Simulation summary

## NbMo2 [Cmcm]
r²SCAN results
formation energy: -0.1 eV atom⁻¹

## ordered Ge0.2Si0.8C [R3m]
GGA-PBEsol results
static dielectric constant κ: 11

## Sr2CdMoO6 [I4/m]
GGA-PBEsol results
remark: doubtful
hole effective mass (harmonic mean over directions): 3.433 m0

## Ta2WMoP4 [Pmm2]
r2SCAN+rVV10 results
electronic density of states near the Fermi level (within about 0.2 eV): 0.371 states/eV per atom

## HfMo3Zr2C2N4 [Amm2]
GGA-PBEsol results
V/N: 11 Å³ per atom

## PtPdTe4 [P21/c]
r2SCAN+rVV10 results
V/N: 24 Å³ per atom

## BaSe3 [P-421m], on the lattice of BaTe3
PBE0 results
calculated smallest direct gap: 2.500 eV
measured: unstrained BaSe3 (P-421m): smallest direct gap = 1.7 eV (powder, optical absorption edge)

## ordered Hf0.25Ti0.75P [Pm-3m]
GGA-PBEsol results
remark: without LO-TO splitting
highest optical phonon frequency at Γ: 405 cm⁻¹

## NbRu3Si2 [P4/mmm]
rev-vdW-DF2 results
remark: doubtful: it includes the strain energy of another functional's geometry
formation energy: -0.5 eV atom⁻¹

## ordered MgS0.25Te0.75 [P3m1]
PET-OMat-S (machine-learned potential) results
compression modulus: 37 GPa

## SrAlO3 [Pm-3m], applied [110]–[001] shear of +4.5%
OFR2 results
electronic density of states near the Fermi level (within about 0.2 eV): 0.718 states/eV per atom
E(ε) − E(0): 5.084 meV/atom
shear stress component: 3.479 GPa

## Ca2Rh3As [R-3m], -1% isotropic strain within the (0001) plane
HSE results
lowest Γ-point phonon frequency excluding acoustic modes (imaginary reported as negative): 96.51 cm⁻¹

## Nb6PtAg [Pm-3]
r²SCAN results
lattice constant a: 5.195 Å
crystal density: 10.19 g/cm3
mean distance to the closest neighbouring atom: 2.637 Å

## CoAlSi [P21/m], at 9 GPa
GGA-PBEsol results
remark: without LO-TO splitting
highest optical phonon frequency at Γ: 498 cm⁻¹

## Hf3Si5 [P-62m]
MACE-MPA-0 (machine-learned potential) results
compression modulus: 132 GPa

## HfTi2Sn [Pmmm]
LDA results
V/N: 18 Å³ per atom

## ScHf4Ti [Amm2], -2.4% isotropic strain within the (100) plane
r²SCAN results
remark: without LO-TO splitting
highest optical phonon frequency at Γ: 243 cm⁻¹

## BaFe2O6 [P-31m]
WC results
remark: not the ground state
maximum spin magnetic moment on a single atom: 2.182 μ_B

## LaCr2SiGeC [P4mm]
r²SCAN results
remark: doubtful: the cell and its end members may not have kept one structure
energy of mixing ΔE_mix (reference states: LaCr2Si2C and LaCr2Ge2C, both in space group P4/mmm): -28.09 meV/atom

## LaFClI [R3m], -0.75% isotropic strain within the (0001) plane
HSE06+D3 results
remark: without LO-TO splitting
highest optical phonon frequency at Γ: 313 cm⁻¹

## W10CuAg [Immm]
HSE results
V/N: 16 Å³ per atom

## chalcopyrite CuBS2, -0.5% strain applied along the [110] axis
EV93 results
calculated smallest direct gap: 1.977 eV
measured: unstrained CuBS2 (I-42d): band gap = 3.61 eV (powder, UV-Vis diffuse reflectance)

## ZnSiO3 [P-1]
GGA-PBEsol results
remark: without LO-TO splitting
highest optical phonon frequency at Γ: 939 cm⁻¹

## ordered In0.25Al0.75P0.5As0.5 [Cm]
r²SCAN results
formation energy: -0.6 eV atom⁻¹

## Zr2N2O [C2/m]
HSE results
V/N: 15 Å³ per atom

## ordered AsSeBr0.75Cl0.25 [Cm]
PET-MAD-S 1.6+D3(BJ) (machine-learned potential) results
formation energy: -0.4 eV atom⁻¹

## Pd5In [R32]
r2SCAN+SOC results
V/N: 16 Å³ per atom

## CdHgZn4S4Se2 [Cm]
SevenNet-l3i5 (machine-learned potential) results
modulus of rigidity (Hill average): 20.84 GPa
Young's modulus E in the Hill approximation: 55.87 GPa
highest phonon frequency at q = 0 for the cell used in the calculation: 282.6 cm⁻¹
energy of mixing ΔE_mix (reference states: HgZn2S2Se and CdZn2S2Se, both in space group Imm2): 0.313 meV/atom
ν (Hill average): 0.341
longitudinal acoustic velocity (polycrystalline average): 4.098 km s⁻¹

## Rb2TeBr4I2 [C2/m], on the lattice of K2TeBr4I2
HSE results
calculated electronic band gap: 2.1 eV

## SrAsH [P2_1/m], -1.6% isotropic strain within the (010) plane
PET-OMAD-S (machine-learned potential) results
E(ε) − E(0): 2.244 meV/atom
average in-plane stress (tensile positive): -1.089 GPa

## A15 V3Al, -0.75% strain applied along the [110] axis
HSE results
total magnetic moment per atom: 0.5 μB per atom

## OsSi4P4 [P1], +3% strain along [010], no Poisson relaxation
PET-OMat-S+D3(BJ) (machine-learned potential) results
E(ε) − E(0): 11.28 meV/atom
uniaxial stress (tension positive): 7.052 GPa